Calculated properties

Q: What does hybrid DFT (HSE06) give for ZnBeGe2N4 in Pc?
A: The computed least direct gap is 4.02 eV and the computed band gap with spin-orbit coupling is 4.02 eV.

Task: estimate the hybrid DFT (HSE06) result for Cs2CaCl4 in I4/mmm.
Answer: computed least direct gap 6.62 eV

Task: estimate the hybrid DFT (HSE06) result for HgZn2Se3 in Cc.
Answer: computed least direct gap 1.44 eV

Q: What does hybrid DFT (HSE06) give for LuTaN2 in P6_3/mmc?
A: The computed least direct gap is 0.70 eV and the computed band gap with spin-orbit coupling is 0.13 eV.

Task: estimate the hybrid DFT (HSE06) result for Be5Te3Se2 in C2.
Answer: computed least direct gap 3.27 eV and computed band gap with spin-orbit coupling 2.63 eV

Task: estimate the hybrid DFT (HSE06) result for CuZn2AlS4 in I-42m.
Answer: computed least direct gap 3.14 eV

Task: estimate the hybrid DFT (HSE06) result for AgSbTeO6 in Imma.
Answer: computed least direct gap 1.78 eV

Task: estimate the hybrid DFT (HSE06) result for AgNO3 in R-3c.
Answer: computed least direct gap 3.88 eV, density 4.04 g/cm³ and energy above competing phases -104 meV/atom
Measurements on AgNO3 (orthorhombic, Pbca) find a density of 4352 kg/m³ (293 K).

Q: What does hybrid DFT (HSE06) give for HfGeTe4 in Cmc2_1?
A: The computed least direct gap is 0.74 eV and the computed band gap with spin-orbit coupling is 0.53 eV.
In the lab, HfGeTe4 (Cmc21) shows a band gap of 0.6 eV (UV-vis-NIR absorption).

Task: estimate the hybrid DFT (HSE06) result for scheelite-type BaWO4.
Answer: computed least direct gap 6.39 eV and computed band gap with spin-orbit coupling 6.29 eV

Q: What does HSEsol give for ZrGeO4 in I41/a?
A: The computed least direct gap is 6.02 eV, the density is 6.20 g/cm³ and the energy above competing phases is -14 meV/atom.

Task: estimate the hybrid DFT (HSE06) result for Mg4TeSe2S in R3m.
Answer: computed least direct gap 1.89 eV and computed band gap with spin-orbit coupling 0.75 eV

Q: What does hybrid DFT (HSE06) give for NaBaBO3 in C2/m?
A: The computed least direct gap is 5.53 eV.

Q: What does hybrid DFT (HSE06) give for KMgSb in P4/nmm?
A: The computed least direct gap is 1.89 eV.

Q: What does hybrid DFT (HSE06) give for Ga2TeSe2 in I4_1md?
A: The computed least direct gap is 2.68 eV and the computed band gap with spin-orbit coupling is 2.42 eV.

Task: estimate the hybrid DFT (HSE06) result for CaGd2Te4 in C2/m.
Answer: computed least direct gap 1.85 eV